formula	symmetry	case	experiment	theory	calculated band gap [eV]
ordered LuSe0.25S0.75	Pm-3m, #221	-	-	PBEsol+D3(BJ)	0.00
Ti4HgPbC2	P-6m2, #187	(11-20) slab, 7.8-Å-thick slab	-	PBE	0.00
Hf4S5Se2Te	Cm, #8	-	-	HSE06	0.76
GeSe2	P-3m1	sheet, 1 layer	bulk GeSe2 (amorphous): optical gap 2.18 eV (298 K, Tauc gap)	rev-vdW-DF2	0.00
thallium metavanadate	Pbcm, #57	(0 1 0) slab, 21.9-Å-thick slab	-	r2SCAN	3.03
HfSnTi2O8	C2, #5	-	-	B3LYP+D3(BJ)	4.14
ordered In1.5Ga0.5O3	R3, #146	-	-	LAK	2.32
ordered InSe0.5S0.5	P3m1, #156	freestanding sheet, layer number N = 1	-	PBE+D3(BJ)	1.77
LiBaGaP2	I-4m2	(100) surface, 4.0 Å film	-	PBE	0.96
ordered Ga0.5Al0.5N	P3m1, #156	(11-20) slab, 6.3-Å-thick slab	-	HSE06@PBE	3.53
ilmenite-type lithium niobate	R-3, #148	-	LiNbO3 (R3c): band gap 4.0 eV (approximate value)	PBE	3.94
zinc-blende Sn0.5Ge0.5	-	(1 1 0) slab, 11.0 Å thick hydrogen-passivated film	-	PBEsol	0.30
GeSiCSn	R3m, #160	-	-	LDA	0.00
Sr2TiSnO6	Fm-3m, #225	-	-	GW (G0W0 from PBEsol)	4.81
GeBiSbTe4	R3m	-	GeBiSbTe4 (trigonal, R-3m): band gap 0.2 eV	r2SCAN	0.27
GaAlO3	R-3, #148	-	GaAlO3 (alloy, R-3c): band gap 6.45 eV (film, XPS energy-loss onset)	PBEsol	4.03